hexagonal tungsten sulfoselenide (P-6m2, hexagonal), -1.2% isotropic strain within the (0001) plane by PBE+D3(BJ) -> hole effective mass mh* harmonically averaged over directions 0.901 m₀, E_strained − E_unstrained 4.584 meV per atom, average in-plane stress (tensile positive) -3.301 GPa
tausonite (strontium titanate), uniaxial strain ε = +1% along [001] by vdW-DF (remark: doubtful) -> hole effective mass mh* harmonically averaged over directions 1.234 m₀
GaAlN2 (P3m1) by LAK -> hole effective mass mh* harmonically averaged over directions 0.774 m₀
hexagonal ordered W0.5Mo0.5S2 (P-6m2, hexagonal) by DFT-LDA -> hole effective mass mh* harmonically averaged over directions 0.682 m₀
rhombohedral Na2Hf3Cl8 (R3m, rhombohedral), +4.5% isotropic strain within the (11-20) plane by GLLB-SC (remark: doubtful) -> hole effective mass mh* harmonically averaged over directions 2.247 m₀
tetragonal ordered Rb0.25Cs0.75Br0.25I0.25Cl0.5 (P4/mmm, tetragonal) by DFT-LDA (remark: doubtful) -> hole effective mass mh* harmonically averaged over directions 0.814 m₀
ZrTiO4 (P2/c), +2% biaxial strain in the (010) plane, other dimensions held by DFT (PBE) (remark: doubtful) -> hole effective mass mh* harmonically averaged over directions 1.893 m₀
rhombohedral Cu3NbSe3S (R3m, rhombohedral), -1% isotropic strain within the (11-20) plane by RPBE -> hole effective mass mh* harmonically averaged over directions 0.632 m₀
PbSe (I4/mmm) by rev-vdW-DF2 (remark: doubtful) -> hole effective mass mh* harmonically averaged over directions 0.118 m₀ [expt.: PbSe (Fm-3m): hole mass = 0.34 m_e (300 K)]
orthorhombic Sn6O5Se (Amm2, orthorhombic) by rev-vdW-DF2 -> hole effective mass mh* harmonically averaged over directions 0.358 m₀
tetragonal InYAl2N4 (P-42m, tetragonal), +1.5% biaxial strain in (110), no Poisson relaxation by DFT (PBE) -> hole effective mass mh* harmonically averaged over directions 1.455 m₀, E_strained − E_unstrained 5.956 meV per atom, average in-plane stress (tensile positive) 4.988 GPa
tetragonal ordered In0.5Ga0.25Al0.25N (I-4, tetragonal) by DFT (PBEsol) -> hole effective mass mh* harmonically averaged over directions 0.325 m₀
hexagonal ordered W0.5Mo0.5Te2 (P-6m2, hexagonal) by rSCAN (remark: doubtful) -> hole effective mass mh* harmonically averaged over directions 0.541 m₀
tetragonal ZnSnO2 (P4mm, tetragonal), under 1 GPa pressure by DFT-LDA -> hole effective mass mh* harmonically averaged over directions 0.690 m₀
orthorhombic silica (Cmcm, orthorhombic), +0.5% isotropic strain within the (100) plane by r2SCAN meta-GGA (remark: doubtful) -> hole effective mass mh* harmonically averaged over directions 1.851 m₀
NaLaHf2O6 (P4/mmm), on the lattice of NaLaTi2O6 by PBEsol+U (remark: doubtful) -> hole effective mass mh* harmonically averaged over directions 0.769 m₀
3R-tungsten disulfide, uniaxial strain ε = +2% along [0001] by PBE+D3(BJ) -> hole effective mass mh* harmonically averaged over directions 0.683 m₀, E_strained − E_unstrained 0.970 meV per atom, axial stress under uniaxial loading (tensile positive) 0.995 GPa [expt.: WS2 (single layer, P63/mmc): hole mass = 0.4 m_e (monolayer, film, 110 K, ARPES)]
tetragonal Rb3Ca2Cl7 (I4/mmm, tetragonal), +2% isotropic strain within the (110) plane by DFT (PBEsol) -> hole effective mass mh* harmonically averaged over directions 2.259 m₀, E_strained − E_unstrained 2.317 meV per atom, average in-plane stress (tensile positive) 0.644 GPa
tetragonal H4ScNF4 (I4/mcm, tetragonal), under 2 GPa pressure by r2SCAN+D3(BJ) (remark: doubtful) -> hole effective mass mh* harmonically averaged over directions 1.534 m₀
monoclinic NiHfTa2O8 (P2, monoclinic) by DFT (PBE) (remark: doubtful) -> hole effective mass mh* harmonically averaged over directions 5.069 m₀
trigonal ScGe2SbTe5 (P3m1, trigonal) by GLLB-SC -> hole effective mass mh* harmonically averaged over directions 0.149 m₀
orthorhombic aluminum niobate (Pbcn, orthorhombic), -1.2% isotropic strain within the (001) plane by DFT (PBEsol) (remark: doubtful) -> hole effective mass mh* harmonically averaged over directions 1.450 m₀
tetragonal lanthanum niobate (P-4m2, tetragonal) by WC -> hole effective mass mh* harmonically averaged over directions 6.156 m₀
orthorhombic ordered W0.25Mo0.75Te2 (Imm2, orthorhombic), uniaxial strain ε = -1% along [100] by DFT (PBE) (remark: doubtful) -> hole effective mass mh* harmonically averaged over directions 0.654 m₀
monoclinic ordered Mg0.5Zn0.5O (Cm, monoclinic), +3% biaxial strain in (001), no Poisson relaxation by DFT (PBEsol) -> hole effective mass mh* harmonically averaged over directions 0.816 m₀, E_strained − E_unstrained 17.78 meV per atom, average in-plane stress (tensile positive) 7.820 GPa
HfPdS4 (P2/m) by LAK -> hole effective mass mh* harmonically averaged over directions 0.651 m₀
orthorhombic Si2GeO6 (C222, orthorhombic), uniaxial strain ε = +1.6% along [100] by DFT (PBE) (remark: doubtful) -> hole effective mass mh* harmonically averaged over directions 2.857 m₀
orthorhombic zirconia (Pca21, orthorhombic) by mBJ -> hole effective mass mh* harmonically averaged over directions 2.181 m₀
monoclinic Hf3S4Se2 (Cm, monoclinic), +1% isotropic strain within the (010) plane by DFT (PBE) -> hole effective mass mh* harmonically averaged over directions 0.301 m₀
rhombohedral Hf3Sn3N8 (R3, rhombohedral) by BLYP (remark: doubtful) -> hole effective mass mh* harmonically averaged over directions 3.116 m₀
monoclinic ordered MgGe0.5Si0.5N2 (Pc, monoclinic) by DFT (PBE) -> hole effective mass mh* harmonically averaged over directions 1.681 m₀
tetragonal HfSnO4 (I41/a, tetragonal), under 12 GPa pressure by r2SCAN meta-GGA -> hole effective mass mh* harmonically averaged over directions 1.894 m₀